[DFT-HSE06] K4MgZnSi2 in C2/m: theoretical smallest direct gap = 1.11 eV
[r2SCAN+rVV10] SrCuTeF in P4/nmm: theoretical smallest direct gap = 1.80 eV
[DFT-PBE] barium fluorozirconate in Cmme: theoretical smallest direct gap = 6.52 eV
[DFT-r2SCAN] BaRu2O6 in P-31m: theoretical smallest direct gap = 0.99 eV
[DFT-HSE06] trirubidium arsenide in Fm-3m: theoretical smallest direct gap = 1.35 eV
[r2SCAN+rVV10] CaMn2P2 in P-3m1: theoretical smallest direct gap = 1.03 eV
[DFT-HSE06] AgNbSe2 in P63mc: theoretical smallest direct gap = 1.07 eV
[DFT-HSE06] strontium yttrium tantalate in R-3: theoretical smallest direct gap = 5.56 eV, density ρ = 6.37 g/cm³, energy relative to competing phases = 10 meV/atom; vs lab value: Sr2YTaO6 (P21/c): optical gap = 4.7 eV (at room temperature, from the onset of optical absorption)
[r2SCAN+rVV10] alpha-tricalcium dinitride: theoretical smallest direct gap = 1.53 eV; vs lab value: band gap = 1.55 eV (α, anti-bixbyite)
[DFT-HSE06] Mg4TlSb3 in P4/mmm: theoretical smallest direct gap = 1.26 eV
[DFT-HSE06] Li5OCl3 in P63/mcm: theoretical smallest direct gap = 5.46 eV
[DFT-PBE] calcium dihydroxide in Pnma: theoretical smallest direct gap = 4.16 eV